Calculated properties

[r²SCAN] intermetallic MnCrGa [Fmm2, no. 42]: cell volume per atom = 12 Å³ per atom
[SevenNet-l3i5 (machine-learned potential)] CsPbInBr6 [P312]: cell volume per atom = 45 Å³ per atom
[r²SCAN] RbNdS2 [R-3m]: cell volume per atom = 29 Å³ per atom [measured: volume 29.06 Å³/atom (293 K, diffraction)]
[GGA-PBEsol] intermetallic NiFe [P2/m, no. 10]: cell volume per atom = 11 Å³ per atom [measured: NiFe (P4/mmm): volume 11.49 Å³/atom (diffraction)]
[r²SCAN] intermetallic ScNiAl4 [P2_1/m, no. 11]: cell volume per atom = 16 Å³ per atom
[PET-OMat-S (machine-learned potential)] CsH2I [Pmmn, no. 59]: cell volume per atom = 33 Å³ per atom
[PET-MAD-S 1.6 (machine-learned potential)] intermetallic HfZr2Ru3 [P-3m1, no. 164]: cell volume per atom = 17 Å³ per atom
[GGA-PBEsol] Sn2Ge3Se4Te [Cm, no. 8]: cell volume per atom = 25 Å³ per atom
[GFN1-xTB (tight binding)] TaW3Se8 [Pmm2]: cell volume per atom = 19 Å³ per atom
[SevenNet-l3i5 (machine-learned potential)] CaPtP (calcium platinum phosphide) [P-6m2, no. 187]: cell volume per atom = 20 Å³ per atom
[r²SCAN] intermetallic La3Cu2Sn2 [Immm, no. 71]: cell volume per atom = 28 Å³ per atom
[GGA-PBEsol] intermetallic PtAuAg2 [R-3m, no. 166]: cell volume per atom = 16 Å³ per atom